{"formula": "ceria (CeO2)", "sg": "Fm-3m", "xc": "PET-OMat-S (machine-learned potential)", "volume [Å^3/atom]": 13.6, "experimental value": "volume 13.20 Å³/atom (diffraction)"}
{"formula": "CuAuS2F2", "sg": "P2/m", "case": "1 + 1 superlattice", "xc": "rVV10", "volume [Å^3/atom]": 17.7}
{"formula": "VSe2H", "case": "2D form, two layers, turned 180°, Se over H", "xc": "HSE06+D3", "cell parameter a [Å]": 3.205, "thickness between the outermost atoms [Å]": 10.15, "centre-to-centre interlayer spacing [Å]": 6.822}
{"formula": "Mo2AsP", "sg": "Pmm2", "case": "2 + 2 superlattice", "xc": "r²SCAN", "density of states within about 0.4 eV of the Fermi energy [states/eV per atom]": 0.426}
{"formula": "ScTiGa", "sg": "P4/nmm", "xc": "GGA-PBEsol", "optical reflectivity at a wavelength of 589 nm [%]": 49.76, "RI at 589 nm": 2.635, "optical constant k at λ = 589 nm": 2.787, "RI at 193 nm": 1.948, "optical constant k at λ = 193 nm": 2.429}
{"formula": "intermetallic InAu2Bi", "sg": "Amm2", "xc": "GGA-PBEsol", "density of states within about 0.4 eV of the Fermi energy [states/eV per atom]": 0.384}
{"formula": "NaCuClI", "sg": "P3m1", "xc": "HSE", "theoretical bandgap [eV]": 2.99}
{"formula": "NiO2", "case": "sheet, two layers, turned 180°, O over O", "xc": "rVV10", "E_vac − E_VBM [eV]": 8.18}